First-principles data

When CeIn3 (Pm-3m) is measured, the volume is 25.80 Å³/atom (diffraction). With RPBE, we obtain for CeIn₃ (Pm3̄m) a mean atomic volume of 27.2 Å3/atom.

In the lab, ThRh3 (Pm-3m) shows a volume of 17.82 Å³/atom (diffraction). With B3LYP, we obtain for L12 ThRh₃ a mean atomic volume of 18.0 Å3/atom.

Measurements on CsErZnTe3 (Cmcm) find a volume of 35.01 Å³/atom (153 K, diffraction). Calculations on CsErZnTe₃ (Cmcm) with DFT-r2SCAN yield a mean atomic volume of 36.4 Å3/atom.

In the lab, SiAs2 (Pa-3) shows a volume of 18.21 Å³/atom (diffraction). Calculations on pyrite-type SiAs₂ (Pa3̄) with DFT-r2SCAN yield a mean atomic volume of 18.5 Å3/atom.